Calculated properties

hexagonal AuVS2 (space group P63/mmc); r2SCAN meta-GGA; atomic volume 17.2 Å³/atom [expt.: volume 16.49 Å³/atom (diffraction)]
orthorhombic Th3SiN (space group Cmcm); r2SCAN meta-GGA; atomic volume 23.4 Å³/atom